Simulation summary

## ZrSe2 [R-3m]
HSE06 results
calculated minimum direct band gap: 1.825 eV
expt.: ZrSe2 (P-3m1): smallest direct gap 1.61 eV

## Na<sub>3</sub>NbSe<sub>4</sub> [I-43m, cubic]
LDA results
calculated minimum direct band gap: 1.155 eV

## Al<sub>3</sub>GaP<sub>2</sub>As<sub>2</sub> [Amm2, orthorhombic], uniaxial strain ε = -0.8% along [100]
HISS results
calculated minimum direct band gap: 2.416 eV

## BaSrB<sub>2</sub>S<sub>5</sub> [P1, triclinic]
HSE06 results
calculated minimum direct band gap: 3.562 eV

## Cs<sub>2</sub>WO<sub>2</sub>S<sub>2</sub> [C2/c, monoclinic], -1.5% biaxial strain parallel to (001)
DD-RSH-CAM+SOC results
calculated minimum direct band gap: 5.178 eV

## 2H-YCuO<sub>2</sub> [P6<sub>3</sub>/mmc, hexagonal]
GW (G₀W₀@r²SCAN) results
calculated minimum direct band gap: 3.737 eV

## Mg4Cd2TeSe5 [P1], +1% uniaxial strain along [001]
HSE06 results
calculated minimum direct band gap: 2.640 eV

## LiSr2AgO4 [P4/mmm], +1.5% uniaxial strain along [001]
HSE06 results
calculated minimum direct band gap: 2.461 eV
strain-induced change in total energy: 1.552 meV/atom
axial stress under uniaxial loading (tensile positive): 2.388 GPa

## Cu2ZnBr4 [P-42m]
PBEsol+D3(BJ)-ATM results
calculated minimum direct band gap: 1.161 eV

## HgTlAs3O6 [R3]
r²SCAN+rVV10 results
calculated minimum direct band gap: 2.635 eV

## cubic BAs [F-43m, cubic], uniaxial strain ε = +3% along [001]
HISS results
calculated minimum direct band gap: 4.357 eV
strain-induced change in total energy: 10.85 meV/atom
axial stress under uniaxial loading (tensile positive): 8.699 GPa
expt.: unstrained BAs (zinc blende, F-43m): smallest direct gap 4.12 eV (300 K, spectroscopic ellipsometry)

## MgCd<sub>2</sub>ZnSe<sub>4</sub> [R3m, rhombohedral]
DD-r²SCANH results
calculated minimum direct band gap: 2.350 eV

## Ta<sub>2</sub>O<sub>5</sub> [Cmmm, orthorhombic]
r2SCAN results
calculated minimum direct band gap: 3.277 eV
expt.: Ta2O5 (Amm2): band gap 4.0 eV (powder, diffuse reflectance)

## RuAl<sub>2</sub> [Fddd, orthorhombic], uniaxial strain ε = +0.75% along [010]
r2SCAN results
calculated minimum direct band gap: 1.324 eV

## Rb<sub>2</sub>TlInO<sub>4</sub> [P2/m, monoclinic], +1% biaxial strain parallel to (010)
TM results
calculated minimum direct band gap: 1.432 eV

## matlockite-type BaFBr
revM06 results
calculated minimum direct band gap: 7.662 eV
expt.: optical gap 7.6 eV (excitation spectrum threshold)

## ZrHfGeS<sub>6</sub> [P3m1, trigonal]
evGW0@r²SCAN results
calculated minimum direct band gap: 2.225 eV

## YScIn<sub>2</sub>N<sub>4</sub> [P4/mmm, tetragonal], biaxially strained by +3.6% in the (001) plane, cell otherwise fixed
HSE06 results
calculated minimum direct band gap: 0.646 eV
strain-induced change in total energy: 40.21 meV/atom
average in-plane stress (σ<sub>xx</sub> + σ<sub>yy</sub>)/2 (tensile > 0): 12.82 GPa

## LaLuCu<sub>2</sub>O<sub>2</sub>Se<sub>2</sub> [P4mm, tetragonal]
PBEsol+U results
calculated minimum direct band gap: 1.302 eV

## Sr<sub>2</sub>GeO<sub>4</sub> [P2<sub>1</sub>/m, monoclinic]
RS-DDH results
calculated minimum direct band gap: 6.784 eV

## reidite (ZrSiO<sub>4</sub>), biaxially strained by +2.4% in the (001) plane, cell otherwise fixed
HSE06 results
calculated minimum direct band gap: 5.845 eV
strain-induced change in total energy: 21.81 meV/atom
average in-plane stress (σ<sub>xx</sub> + σ<sub>yy</sub>)/2 (tensile > 0): 14.12 GPa

## Ca3MgO4 [Cmmm], +0.8% uniaxial strain along [001]
DD-RSH-CAM results
calculated minimum direct band gap: 7.312 eV

## CsRb<sub>2</sub>InBr<sub>3</sub>Cl [Pm, monoclinic], -0.8% biaxial strain parallel to (001)
HSE06 results
calculated minimum direct band gap: 4.215 eV

## AlN, uniaxial strain ε = -1% along [0001]
DD-r²SCANH results
calculated minimum direct band gap: 6.668 eV
expt.: unstrained AlN (wurtzite, P63mc): band gap 6.2 eV (298 K)